First-principles data

Ru2GeHf (space group P4/mmm, No. 123) was studied in LDA (remark: doubtful), where its density of states within about 0.2 eV of the Fermi level equals 0.313 states/eV per atom.

Sc2BC2 (space group I4/mmm) was studied in LDA, where its density of states within about 0.2 eV of the Fermi level equals 0.365 states/eV per atom.

Within WC, LiPd2Si (space group Fm-3m) is found to have a density of states within about 0.2 eV of the Fermi level of 0.419 states/eV per atom and a mean Fermi velocity of 7.631 10⁵ m/s.

Within GGA-PBEsol, IrO2 (space group P42/mnm) is found to have a density of states within about 0.2 eV of the Fermi level of 0.468 states/eV per atom, a Drude plasma energy (mean over directions) of 3.958 eV, a Drude plasma energy (in the basal plane) of 4.273 eV, a Drude plasma energy (along c) of 3.237 eV, a resistivity times mean free path, ρλ (mean over directions) of 11.82 10⁻¹⁶ Ω m² and a resistivity times mean free path, ρλ (in the basal plane) of 10.56 10⁻¹⁶ Ω m².

Within r²SCAN, blue gold (In2Au) is found to have a density of states within about 0.2 eV of the Fermi level of 0.329 states/eV per atom, a mean Fermi velocity of 12.17 10⁵ m/s, a Drude plasma energy (mean over directions) of 7.545 eV and a resistivity times mean free path, ρλ (mean over directions) of 11.12 10⁻¹⁶ Ω m².

Tl (space group P63/mmc) was studied in GGA-PBEsol, where its density of states within about 0.2 eV of the Fermi level equals 0.407 states/eV per atom, its mean Fermi velocity equals 11.68 10⁵ m/s, its shear modulus (Hill average) equals 6.27 GPa, its Young's modulus (Hill average) equals 17.80 GPa, its elastic constant C11 equals 40.28 GPa and its elastic constant C12 equals 34.83 GPa. When it is measured, the shear modulus is 2.8 GPa (hexagonal), the Young's modulus is 7.94 GPa (hcp), the C11 is 40.8 GPa (hexagonal, single crystal, 298 K, adiabatic) and the C12 is 36.6 GPa (α-Tl, hcp).

Within r²SCAN, WMoSi4 (space group Cmmm, No. 65) (remark: doubtful) is found to have a density of states within about 0.2 eV of the Fermi level of 0.069 states/eV per atom.

Pt2CuAl (space group I-4m2) was studied in r²SCAN, where its density of states within about 0.2 eV of the Fermi level equals 0.345 states/eV per atom, its shear modulus (Hill average) equals 41.93 GPa, its Young's modulus (Hill average) equals 117.9 GPa, its elastic constant C11 equals 241.2 GPa, its elastic constant C12 equals 204.5 GPa and its elastic constant C13 equals 177.4 GPa.

Within PBE+SOC, RuZr (space group Pm-3m, No. 221) (at the lattice parameters of TiRu) is found to have a density of states within about 0.2 eV of the Fermi level of 0.289 states/eV per atom and a mean Fermi velocity of 8.886 10⁵ m/s.

Within WC, MoTa (space group P4/nmm, No. 129) is found to have a density of states within about 0.2 eV of the Fermi level of 0.598 states/eV per atom and a mean Fermi velocity of 7.170 10⁵ m/s.

Within GGA-PBEsol, alpha-Hf (-1% equibiaxial strain in (0001)) is found to have a density of states within about 0.2 eV of the Fermi level of 0.813 states/eV per atom, a mean Fermi velocity of 3.845 10⁵ m/s, a Drude plasma energy (mean over directions) of 4.198 eV, a Drude plasma energy (in the basal plane) of 4.067 eV, a Drude plasma energy (along c) of 4.449 eV and a resistivity times mean free path, ρλ (mean over directions) of 13.72 10⁻¹⁶ Ω m².

Within LDA (VWN), δ-Ni2Al3 (space group P-3m1, No. 164) (+1% [0001] uniaxial strain) is found to have a density of states within about 0.2 eV of the Fermi level of 0.260 states/eV per atom.

AlRu2W (space group Fm-3m, No. 225) was studied in GGA-PBEsol, where its density of states within about 0.2 eV of the Fermi level equals 1.144 states/eV per atom, its mean Fermi velocity equals 2.426 10⁵ m/s, its shear modulus (Hill average) equals 57.70 GPa, its Young's modulus (Hill average) equals 162.0 GPa, its elastic constant C11 equals 300.3 GPa and its elastic constant C12 equals 269.4 GPa.

Within GGA-PBEsol, Ti2CuRu (space group P4/mmm, No. 123) (at the lattice parameters of RuCuAl2) is found to have a density of states within about 0.2 eV of the Fermi level of 0.865 states/eV per atom, a mean Fermi velocity of 2.845 10⁵ m/s, a Drude plasma energy (mean over directions) of 4.431 eV, a Drude plasma energy (in the basal plane) of 4.147 eV, a Drude plasma energy (along c) of 4.950 eV and a resistivity times mean free path, ρλ (mean over directions) of 8.832 10⁻¹⁶ Ω m².

B1 HfC (under 12 GPa pressure) was studied in GGA-PBE, where its density of states within about 0.2 eV of the Fermi level equals 0.140 states/eV per atom.

Within GGA-PBEsol, CuRhRuTa (space group P4mm, No. 99) is found to have a density of states within about 0.2 eV of the Fermi level of 0.436 states/eV per atom, a mean Fermi velocity of 3.837 10⁵ m/s, a shear modulus (Hill average) of 98.89 GPa, a Young's modulus (Hill average) of 262.6 GPa, an elastic constant C11 of 341.3 GPa and an elastic constant C12 of 245.5 GPa.

Within GGA-PBEsol, hcp Zn (space group P63/mmc) is found to have a density of states within about 0.2 eV of the Fermi level of 0.187 states/eV per atom and a mean Fermi velocity of 14.91 10⁵ m/s.

Within r²SCAN, TiTaC (space group P3m1) (on the lattice of TiWC) is found to have a density of states within about 0.2 eV of the Fermi level of 0.791 states/eV per atom, a mean Fermi velocity of 3.170 10⁵ m/s, a Drude plasma energy (mean over directions) of 4.646 eV, a Drude plasma energy (in the basal plane) of 4.676 eV, a Drude plasma energy (along c) of 4.583 eV and a resistivity times mean free path, ρλ (mean over directions) of 8.220 10⁻¹⁶ Ω m².

A15 V3Si (under 12 GPa pressure) was studied in GGA-PBEsol, where its density of states within about 0.2 eV of the Fermi level equals 1.432 states/eV per atom.

body-centered cubic V (+1.5% [001] uniaxial strain) was studied in GGA-PBE, where its density of states within about 0.2 eV of the Fermi level equals 1.805 states/eV per atom, its mean Fermi velocity equals 3.864 10⁵ m/s, its Drude plasma energy (mean over directions) equals 8.015 eV, its Drude plasma energy (in the basal plane) equals 8.049 eV, its Drude plasma energy (along c) equals 7.946 eV and its resistivity times mean free path, ρλ (mean over directions) equals 3.511 10⁻¹⁶ Ω m². Experimentally, unstrained V (Im-3m) has a plasma energy of 5.2 eV and a plasma energy of 4.9 eV (295 K, Drude fit).

Within GGA-PBEsol, MoHfCP (space group P3m1, No. 156) is found to have a density of states within about 0.2 eV of the Fermi level of 0.447 states/eV per atom, a mean Fermi velocity of 3.198 10⁵ m/s, a shear modulus (Hill average) of 124.6 GPa, a Young's modulus (Hill average) of 314.8 GPa, an elastic constant C11 of 355.7 GPa and an elastic constant C12 of 133.1 GPa.

hexagonal close-packed Ti was studied in GGA-PBEsol, where its density of states within about 0.2 eV of the Fermi level equals 1.066 states/eV per atom, its mean Fermi velocity equals 2.748 10⁵ m/s, its shear modulus (Hill average) equals 45.26 GPa, its Young's modulus (Hill average) equals 120.5 GPa, its elastic constant C11 equals 180.0 GPa and its elastic constant C12 equals 92.88 GPa. As measured, it has a shear modulus of 45 GPa (polycrystal, 298 K, commercial purity, grade 1, typical, torsion), a Young's modulus of 120 GPa (polycrystal, 99.4 wt.% purity), a C11 of 162 GPa (hcp, single crystal) and a C12 of 92 GPa (hcp).

Within GGA-PBEsol, NbSiAs (space group P4/nmm, No. 129) (-1% equibiaxial strain in (001)) is found to have a density of states within about 0.2 eV of the Fermi level of 0.214 states/eV per atom, a Drude plasma energy (mean over directions) of 2.087 eV, a Drude plasma energy (in the basal plane) of 2.197 eV, a Drude plasma energy (along c) of 1.847 eV, a resistivity times mean free path, ρλ (mean over directions) of 48.12 10⁻¹⁶ Ω m² and a resistivity times mean free path, ρλ (in the basal plane) of 42.11 10⁻¹⁶ Ω m².

V3HfN4 (space group P4/mmm, No. 123) (at the lattice parameters of HfTi3N4) was studied in r²SCAN, where its density of states within about 0.2 eV of the Fermi level equals 0.673 states/eV per atom, its spin polarisation near the Fermi level equals 63.34 % and its largest spin moment on one atom equals 1.422 μB.

A15 V3Ge (space group Pm-3n, No. 223) (at the lattice parameters of V3Si) was studied in LAK, where its density of states within about 0.2 eV of the Fermi level equals 1.107 states/eV per atom, its spin polarisation near the Fermi level equals -28.54 % and its largest spin moment on one atom equals 0.166 μB.

Within GGA-PBE, SnSi3 (space group P3m1, No. 156) (at the lattice parameters of GeSi3) is found to have a density of states within about 0.2 eV of the Fermi level of 0.117 states/eV per atom.

Within r²SCAN, ScPt (space group Pm-3m) (on the lattice of ScRu) is found to have a density of states within about 0.2 eV of the Fermi level of 0.535 states/eV per atom, a mean Fermi velocity of 8.056 10⁵ m/s, a Drude plasma energy (mean over directions) of 7.868 eV and a resistivity times mean free path, ρλ (mean over directions) of 6.871 10⁻¹⁶ Ω m².

full-Heusler SnNi2Sc was studied in MS2, where its density of states within about 0.2 eV of the Fermi level equals 0.607 states/eV per atom and its mean Fermi velocity equals 3.934 10⁵ m/s.

Within GGA-PBE, delta-SnAu (under biaxial strain of +1.6% in the (11-20) plane, other dimensions fixed) is found to have a density of states within about 0.2 eV of the Fermi level of 0.337 states/eV per atom, a mean Fermi velocity of 11.39 10⁵ m/s and a mean in-plane stress, positive in tension of 2.375 GPa.

α-Zr (space group P63/mmc) was studied in GGA-PBE, where its density of states within about 0.2 eV of the Fermi level equals 1.026 states/eV per atom and its mean Fermi velocity equals 3.265 10⁵ m/s.

Within GGA-PBE, Al2CuAg (space group Fm-3m, No. 225) is found to have a density of states within about 0.2 eV of the Fermi level of 0.392 states/eV per atom and a mean Fermi velocity of 8.843 10⁵ m/s.

hexagonal WC (space group P-6m2) (+1.2% uniaxial strain along [0001]) was studied in r²SCAN, where its density of states within about 0.2 eV of the Fermi level equals 0.123 states/eV per atom, its energy relative to the unstrained cell equals 4.281 meV/atom and its uniaxial stress, positive in tension equals 10.91 GPa.